With PBEsol, we obtain for a slab cut parallel to the (001) plane of nickel silicide (NiSi) (ca. 9 Å thick) an electron work function of 4.80 eV.

With PBEsol, we obtain for a neutral W antisite on the Mo site in ordered W0.5Mo0.5Si2 (C2/m, No. 12) (supercell size: 36 atoms) an avg. 1NN radial relaxation around the defect (+ outward, − inward) of 0.003 Å and a maximum host-atom displacement Δr_max of 0.004 Å.

With PBEsol, we obtain for W2MoGeSi5(010) (Cm, No. 8) (6.8 Å thin film) a calculated bandgap of 0.00 eV.

With PBEsol, we obtain for a Ti-for-Bi substitution (site 2 of 2) in zinc bismuth tin oxide (ZnBi2SnO6) (R3, No. 146) (site fraction 1/8) a substitutional energy of -2.86 eV.

With r2SCAN, we obtain for the (11-20) facet of scandium gold germanide (ScAuGe) (P6_3mc, No. 186) (4.4 Å thin film) an electron work function of 4.29 eV.

With PBE, we obtain for intermetallic KHg2(110) (Imma, No. 74) (4.5 Å thin film) an average nearest-neighbor distance of 3.325 Å, a distance between the top and bottom atomic planes of the slab of 3.796 Å and a minimum atomic pair distance r_min of 3.158 Å.

Calculations on a Si-for-Ga substitution (next to 4 P) in ordered GaP0.8As0.2 (Imm2, No. 44) (10% Si-doped) with PBE yield a lattice parameter along the a axis of 3.985 Å, a cell parameter along the b axis of 19.60 Å, a length of lattice vector c of 5.464 Å, a mean distance between the dopant and its 4 nearest neighbours of 2.305 Å and a relative change in volume per atom of -0.204 %.

With PBE, we obtain for CrB-type VB (Cmcm, No. 63) a D(E) averaged from about 0.2 eV below to about 0.2 eV above EF of 0.312 states/eV per atom and an average Fermi velocity of 3.809 10⁵ m/s.

With PBE, we obtain for Mo(110) (8.9 Å thin film) an average nearest-neighbor distance of 2.659 Å, a distance between the top and bottom atomic planes of the slab of 6.530 Å and a minimum atomic pair distance r_min of 2.659 Å.

Calculations on an isolated sheet of ordered Hf0.5Zr0.5S2 (P2/m, No. 10) (1-layer-thick film) with r2SCAN yield a calculated bandgap of 1.44 eV.

With LDA, we obtain for zirconium chloride (ZrCl4) (P2/c, No. 13) a formation energy of -2.17 eV/atom. When it is measured, the formation enthalpy is -2.0325 eV/atom (polycrystal, 298.15 K, chlorination calorimetry).

Calculations on the (010) facet of zirconium oxide (ZrO2) (Pnma, No. 62) (8.0 Å thin film) with HSE06 yield a calculated bandgap of 5.94 eV. As measured, bulk ZrO2 (P21/c) has a band gap of 5.5 eV.

Calculations on a slab cut parallel to the (10-10) plane of nickel telluride (NiTe) (ca. 14 Å thick) with PBE+D2 yield an electron work function of 4.60 eV.

With MACE-MPA-0+D3(BJ) (machine-learned potential), we obtain for Hg8SSeTe6 (Pmm2, No. 25) a Hill-averaged shear modulus GH of 11.79 GPa, a VRH Young's modulus of 32.03 GPa, a highest phonon frequency at q = 0 for the cell used in the calculation of 220.1 1/cm, a VRH Poisson's ratio of 0.358, a longitudinal wave velocity of the polycrystalline aggregate of 2.629 km s⁻¹ and a transverse sound velocity vt of the polycrystalline aggregate of 1.236 km s⁻¹.

With PBE+D3(BJ), we obtain for Sr2NF(11-20) (R-3m, No. 166) (7.6 Å thin film) (remark: doubtful: it includes the strain energy of another functional's geometry) a surface energy σ of 1.09 J/m^2.

With PBEsol, we obtain for ordered Sc0.6Ga0.4N(110) (I4/mmm, No. 139) (6.6 Å thin film) a surface energy σ of 1.11 J/m^2.

Calculations on a neutral Se antisite on the Pb site in rock-salt PbSe (Fm-3m, No. 225) (supercell size: 32 atoms) with r2SCAN (remark: doubtful: the moment doesn't fit the electron count, so bands are partly filled on this k-mesh) yield a net spin magnetic moment per cell of 0.998 Bohr magnetons and a largest single-site spin moment (m_max) of 0.382 Bohr magnetons.

Calculations on marcasite-type CrSb2(001) (6.3 Å thin film) with PBEsol (remark: not the ground state) yield an average nearest-neighbor distance of 2.624 Å, a distance between the top and bottom atomic planes of the slab of 5.073 Å and a minimum atomic pair distance r_min of 2.615 Å.

Calculations on a B-for-N substitution (next to 6 Ti) in TiZrCN (R3m, No. 160) (12.5% B-doped) with r2SCAN yield a lattice parameter along the a axis of 3.191 Å, a length of lattice vector c of 31.02 Å, a mean distance between the dopant and its 6 nearest neighbours of 2.219 Å and a relative change in volume per atom of 1.062 %.

Calculations on the (110) facet of yttrium scandium nitride (YScN2) (P4/mmm, No. 123) (7.1 Å thin film) with WC (remark: doubtful: the gap is so narrow that the bands may be crossed or inverted) yield a calculated bandgap of 0.12 eV.

Calculations on a neutral Ta antisite on the W site in tungsten tantalum sulfide (WTaS4) (P-6m2, No. 187) (24-atom supercell, elemental reference states) with LDA (remark: doubtful: it includes the strain energy of another functional's geometry) yield a ΔEf of -0.80 eV.

Calculations on the (110) surface of SnP (I4mm) (5.4 Å film) with LDA yield an electron work function of 4.87 eV.

Calculations on ordered W0.5Mo0.5(100) (Cmmm, No. 65) (6.3 Å thin film) with PBEsol yield an average nearest-neighbor distance of 2.591 Å, a distance between the top and bottom atomic planes of the slab of 4.407 Å and a minimum atomic pair distance r_min of 2.584 Å.

With PBEsol, we obtain for the (10-10) facet of titanium rhenium silicide (TiReSi) (P-62m, No. 189) (19.5 Å thin film) an electron work function of 4.58 eV.

With PBE, we obtain for AlIn2GaO6 (R3) a transverse sound velocity vt of the polycrystalline aggregate of 3.530 km s⁻¹ and a Debye temperature ΘD from the average sound velocity of 526.6 K.

Calculations on the (001) facet of titanium nitride (TiN) (6.4 Å thin film) with PBE yield a D(E) averaged from about 0.2 eV below to about 0.2 eV above EF of 0.406 states/eV per atom.

Calculations on a neutral Sn antisite on the Ti site in lead tin titanium oxide (Pb2SnTiO6) (P4mm, No. 99) (40-atom supercell, elemental reference states) with PBEsol yield a ΔEf of 4.87 eV.

Calculations on Hg4TeS3 (P-43m) with PBEsol (remark: doubtful) yield a Hill-averaged shear modulus GH of 11.87 GPa, a VRH Young's modulus of 33.19 GPa, a VRH Poisson's ratio of 0.398, a longitudinal wave velocity of the polycrystalline aggregate of 3.015 km s⁻¹, a transverse sound velocity vt of the polycrystalline aggregate of 1.242 km s⁻¹ and a Debye temperature ΘD from the average sound velocity of 138.3 K.

With LDA, we obtain for an isolated sheet of Ge2BiSb3Te8 (Pm, No. 6) (1-layer-thick film) (remark: doubtful) an E_vac − E_CBM of 4.49 eV.

With r2SCAN, we obtain for F substituting for O in xenotime YPO4 (I41/amd) (1 in 24) a substitutional energy of 2.11 eV.

Calculations on a slab cut parallel to the (110) plane of lanthanum selenide (LaSe) (ca. 8 Å thick) with LDA yield an electron work function of 2.80 eV.

Calculations on ordered Sn0.6Ge0.4 (Cm, No. 8) with r2SCAN yield a lattice parameter along the a axis of 7.608 Å, a cell parameter along the b axis of 4.423 Å, a length of lattice vector c of 18.09 Å, a D_calc of 5.521 g/cm^3, an average nearest-neighbor distance of 2.633 Å and a mean Ge–neighbor distance (4 nearest neighbors) of 2.650 Å.